{"compound": "Al₃As₂Sb", "space_group": "Imm2", "method": "HSE06", "computed minimum vertical band gap [eV]": 1.788}
{"compound": "Ba₂ZrTiO₆", "space_group": "P4/mmm", "system": "under biaxial strain of +1% in the (100) plane", "method": "PBEsol", "volume per atom [A^3/atom]": 14}
{"compound": "HfZrTi₂N₄", "space_group": "Pmmm", "system": "under biaxial strain of +2.4% in the (100) plane", "method": "revPBE", "DOS within ~0.2 eV of EF [states/eV per atom]": 0.424}
{"compound": "ZrTiN₂", "space_group": "P3̄m1", "method": "PBE", "DOS within ~0.2 eV of EF [states/eV per atom]": 0.419, "mean magnitude of the group velocity on the Fermi surface [10⁵ m/s]": 3.670}
{"compound": "InB3N4", "space_group": "Pmm2", "method": "vdW-DF-cx", "DOS within ~0.2 eV of EF [states/eV per atom]": 0.123}
{"compound": "GeSSe", "system": "sheet, biaxial strain ε∥ = -0.8%", "method": "PBE", "remark": "doubtful: so small a gap may close between the k-points", "computed bandgap [eV]": 0.1}
{"compound": "MnS", "space_group": "P6₃/mmc", "expt.": "MnS (F-43m): volume = 21.95 Å³/atom (diffraction)", "method": "PET-OMat-S (machine-learned potential)", "volume per atom [A^3/atom]": 15}
{"compound": "TlGaBi₂", "space_group": "P3m1", "method": "PBEsol", "remark": "doubtful", "mean magnitude of the group velocity on the Fermi surface [10⁵ m/s]": 3.267}